Calculated properties

crystal  symmetry  system  experiment  method  remark  result
Zr5C2P3  R-3m  -  -  DFT-LDA  -  density of states within about 0.2 eV of the Fermi level 0.262 states/eV per atom
Ni4AuCuSn2  R-3m, #166  -0.75% uniaxial strain along [11-20]  -  GGA-PBE  -  density of states within about 0.2 eV of the Fermi level 0.494 states/eV per atom
Li2Be2CS  P4mm, #99  -  -  GGA-PBE  -  formation energy -0.44 eV/atom
Ge2SbInS5  P3m1, #156  -  -  r2SCAN+rVV10  -  volume 22.1 Å³/atom
KScAu2Al2  Cm, #8  -  -  GGA-PBE  -  density 6.549 g/cm³; mean distance to the nearest neighbour 2.698 Å; lattice constant a 10.57 Å; lattice constant b 4.627 Å; lattice constant c 7.512 Å; β of the conventional cell 132.7 °
SiP  -  sheet  -  r2SCAN meta-GGA  doubtful  mean electron effective mass 0.26 m_e
TiO2  Pnma, #62  -  TiO2 (anatase, I41/amd): hole mass 0.8 m_e  GGA-PBE  doubtful  hole mass (harmonic mean over directions) 3.106 m_e
AgNO3  R-3c  -  AgNO3 (Pbca): volume 12.97 Å³/atom (diffraction)  DFT-LDA  -  volume 11.9 Å³/atom
ordered Hf0.5Ti0.5S2  P-3m1, #164  +2% biaxial strain in the (0001) plane, other dimensions held  -  optB88-vdW  -  energy relative to the unstrained cell 8.039 meV/atom; mean in-plane stress, positive in tension 3.150 GPa
B1 BaSe  -  -  -  PET-OMat-S+D3(BJ) (machine-learned potential)  -  shear modulus (Hill average) 21.80 GPa; Young's modulus (Hill average) 55.00 GPa; elastic constant C11 90.79 GPa; elastic constant C12 12.19 GPa; elastic constant C44 14.37 GPa; Poisson's ratio (Hill average) 0.261
HfSiO4  F-43m, #216  -  HfSiO4 (I41/amd): volume 10.73 Å³/atom (diffraction)  GGA-PBEsol  -  volume 23.0 Å³/atom
SnGeSSe  R3m, #160  -  -  SCAN  -  volume 24.4 Å³/atom